First-principles data

BaPtCl<sub>5</sub> [P-4m2] by r²SCAN+D3 => volume 31.1 Å³ per atom
HgO [Cmcm] by r²SCAN+rVV10 => volume 16.6 Å³ per atom [lab value: HgO (Imm2): volume = 16.13 Å³/atom (diffraction)]
Ra<sub>3</sub>Au<sub>2</sub> [C2/m] by r2SCAN meta-GGA => volume 43.9 Å³ per atom
La<sub>2</sub>ZnCoO<sub>6</sub> [R-3] by r²SCAN+U => volume 11.6 Å³ per atom
Ba<sub>2</sub>SmTaO<sub>6</sub> [C2/m] by r2SCAN meta-GGA => volume 15.6 Å³ per atom
Hg<sub>2</sub>AlPSe<sub>2</sub> [Cc] by HSE06 hybrid DFT => volume 26.3 Å³ per atom
double perovskite Ba2ScTaO6 [Fm-3m] by r2SCAN meta-GGA => volume 14.0 Å³ per atom
LaPdGa2 [Cmcm] by r2SCAN meta-GGA => volume 20.3 Å³ per atom